Calculated properties

With PET-MAD-S 1.6+D3(BJ) (machine-learned potential), we obtain for InTe (indium monotelluride) (space group P63/mmc) (-3.6% equibiaxial strain in (0001)) a volume of 33.6 Å³ per atom. Experimentally, unstrained InTe (Fm-3m) has a volume of 29.22 Å³/atom (diffraction).

Calculations on Hf2Zr3TaN6 (space group P3m1) (-4.5% biaxial strain in the (0001) plane) with LDA yield a density of states within about 0.4 eV of the Fermi level of 0.323 states/eV per atom.

Calculations on MnFeNi2 (space group Pmmm) (+1% equibiaxial strain in (001)) with LDA (VWN) yield a net moment of 0.00 μB per atom.

With GGA-PBEsol, we obtain for Pb4C3Ge (space group Amm2) (-2% equibiaxial strain in (010)) a volume of 20.9 Å³ per atom.

Calculations on W3PtS8 (space group P-6m2) with GFN1-xTB (tight binding) yield a volume of 16.9 Å³ per atom.

With r²SCAN, we obtain for Ga6PAs2Sb3 (space group P3m1) (using the In6PAs2Sb3 cell parameters) a computed band gap of 0.00 eV.

Calculations on LuYAg6 (space group R-3m) with MACE-MPA-0 (machine-learned potential) yield a volume of 20.6 Å³ per atom.

Calculations on PtCu3Al8 (space group C222) (-1.5% equibiaxial strain in (001)) with PET-OMat-S (machine-learned potential) yield a volume of 15.1 Å³ per atom.

With GGA-PBEsol, we obtain for RuRhAl (space group Pmmm) a density of states within about 0.2 eV of the Fermi level of 1.261 states/eV per atom, a mean Fermi velocity of 3.043 10⁵ m/s, a spin polarisation near the Fermi level of -2.53 % and a largest spin moment on one atom of 0.417 μB.

Calculations on Na3AgS2 (space group Ibam) (+0.5% equibiaxial strain in (001)) with RPBE yield a computed smallest direct gap of 2.478 eV.

Calculations on ordered Ge0.75Si0.25 (space group P3m1) (under uniaxial strain of -1% in the [0001] direction) with PET-MAD-S 1.6 (machine-learned potential) yield an energy relative to the unstrained cell of 1.041 meV/atom and a uniaxial stress, positive in tension of -1.522 GPa.

Calculations on HfSi2 (space group P6/mmm) with r²SCAN yield a density of states within about 0.2 eV of the Fermi level of 0.492 states/eV per atom, a mean Fermi velocity of 7.849 10⁵ m/s and an energy relative to the Fddd structure of 355.0 meV/atom.

With SCAN, we obtain for TiNbO4 (space group R-3m) a net moment of 0.17 μB per atom.

Calculations on MgCuO2 (space group P-6m2) (+2% equibiaxial strain in (0001)) with r²SCAN yield a density of states within about 0.2 eV of the Fermi level of 0.420 states/eV per atom, a mean Fermi velocity of 2.839 10⁵ m/s and a mean in-plane stress, positive in tension of 4.361 GPa.

Calculations on Pt3PdSi4 (space group Pmc21) (-0.5% uniaxial strain along [100]) with GGA-PBEsol yield a lattice constant a of 3.555 Å, a lattice constant b of 11.93 Å, a lattice constant c of 5.580 Å, a density of 11.28 g/cm³, a mean distance to the nearest neighbour of 2.425 Å and a shortest distance from Pd to its first shell of neighbours of 2.433 Å.

With GGA-PBE, we obtain for Sr5Sb3O12 (space group P-1) (uniaxial strain ∥ [010]: +1.6%, transverse dimensions constant) a computed band gap of 0.00 eV.